Simulation summary

At the DFT (PBE) level, the (11-20) surface of PtCoOSe [R3m] (6.1 Å film) shows a density of states within about 0.2 eV of the Fermi energy of 0.530 states/eV per atom.

At the PBE+D3(BJ) level, an isolated sheet of monoclinic ordered SiAs₀.₅P₀.₅ [Cm] (layer count 1) (remark: doubtful) shows an electron affinity of 3.94 eV.

Experiment gives GaTe0.5Se0.5 (alloy, monoclinic, C2/m) a band gap of 1.8 eV (nanostructure, photoluminescence). At the PBE0@PBE level, trigonal ordered GaTe₀.₅Se₀.₅ [P3̄m1] shows a theoretical smallest valence-to-conduction band gap at the same k-point of 1.690 eV.

According to PET-OMat-S (machine-learned potential), Zn substituting for Ga (Zn(Ga)) in rhombohedral GaInSe₃ [R32] (1/6 substitution) has a substitution energy of 0.29 eV.

At the PBE+D3(BJ) level, an isolated sheet of rhombohedral STeW [R3m] (thickness of 2 layers) (remark: doubtful) shows an ionization energy of 5.72 eV.

According to DFT (PBE), trigonal Ge₆S₅SeSn₃Te₃ [P31m] has a density ρ of 5.136 g/cc, a nearest-neighbor distance averaged over all atoms of 2.721 Å, a length of lattice vector a of 7.044 Å, a c of 10.64 Å, an average distance from Se to its 3 nearest neighbors of 2.757 Å and an average distance from S to its 3 nearest neighbors of 2.676 Å.

According to revTPSS, tetragonal ordered Mg₂Sn₀.₅Si₀.₅ [P4/mmm] has a density of states within about 0.4 eV of the Fermi energy of 0.107 states/eV per atom.

According to DFT-LDA, a neutral Si antisite on the Sn site (Si(Sn)) (next to 1 Ge and 3 Si) in trigonal GeSiSn [P3m1] (periodic cell with 24 atoms) (remark: doubtful) has a density of states within about 0.4 eV of the Fermi energy of 0.050 states/eV per atom.

At the HSEsol level, a neutral Sn antisite on the Pb site (Sn(Pb)) in monoclinic O₆Pb₂SnTi [Pm] (periodic cell with 30 atoms) shows a theoretical max. energy gap near E_F of 2.738 eV and a theoretical HOMO-LUMO gap of 2.738 eV.

According to DFT (PBEsol), a neutral H interstitial defect (Hᵢ) in orthorhombic KMgP [Cmme] (-4.5% biaxial strain in the (110) plane of the ordered structure, 24-atom supercell) has a largest atomic spin magnetic moment of 0.139 μB.

Experimentally, NNb (phase not stated) has a work function of 3.92 eV. At the DFT (PBEsol) level, anti-NiAs-type NNb (112̄0) (d_slab = 9.0 Å) shows a vacuum work function of 3.96 eV.

According to GFN1-xTB (tight binding), monoclinic CGe₃ [Cm] has a density of states within about 0.4 eV of the Fermi energy of 0.113 states/eV per atom.

According to DFT-LDA, monoclinic ordered Sn₀.₅₆₂₅Si₀.₄₃₇₅ [Cm] has a compression modulus of 63 GPa.

According to DFT (PBEsol), orthorhombic ordered Hf₀.₅Zr₁.₅Ga [Fmm2] has a formation energy from the elements of -0.49 eV/atom.

At the DFT (PBE) level, a neutral Na antisite on the Ta site (Na(Ta)) in rhombohedral Na₂NbO₆Ta [R3̄] (periodic cell with 40 atoms) shows a total magnetic moment per cell of 4 μB and a largest atomic spin magnetic moment of 0.377 μB.

According to PBE+D3, Ag substituting for Cu (Ag(Cu)) (next to 9 Al and 3 Cu) in monoclinic Al₅Cu₃ [Pm] (16.7% Ag doping) has a density of states within about 0.4 eV of the Fermi energy of 0.333 states/eV per atom.

At the DFT (PBEsol) level, an isolated sheet of SSeW (remark: doubtful) shows an ionization energy of 5.11 eV.

According to r2SCAN meta-GGA, trigonal ordered Sn₀.₅Ge₀.₂₅Si₀.₂₅ [P3m1] has a length of lattice vector a of 4.272 Å and a c of 14.17 Å.

At the optB88-vdW level, monoclinic Al₅Co₂ (100) [C2/m] (d_slab = 12.6 Å) (remark: doubtful: it includes the strain energy of another functional's geometry) shows a surface energy per unit area of 1.50 J m-2.

According to r²SCAN+D3(BJ), triclinic B₂Na₆SSe₅ [P1] has a cell volume per atom of 22.1 Å³ per atom.

At the r2SCAN meta-GGA level, monoclinic MoP₂ [C2/m] shows a density of states within about 0.2 eV of the Fermi energy of 0.203 states/eV per atom.

At the DFT (PBEsol) level, orthorhombic NbO₄V (100) [Imm2] (d_slab = 8.0 Å) shows a largest atomic spin magnetic moment of 1.735 μB.

At the DFT (PBEsol) level, tetragonal GeMoSi (110) [I4mm] (d_slab = 4.6 Å) shows a density of states within about 0.2 eV of the Fermi energy of 0.749 states/eV per atom.

At the DFT (PBE) level, neutral interstitial I (Iᵢ) in hexagonal Al₂ILa₂ [P6₃/mmc] (40-atom supercell, referenced to the pure elements) (remark: doubtful: it includes the strain energy of another functional's geometry) shows a defect formation enthalpy ΔH_f of 0.58 eV.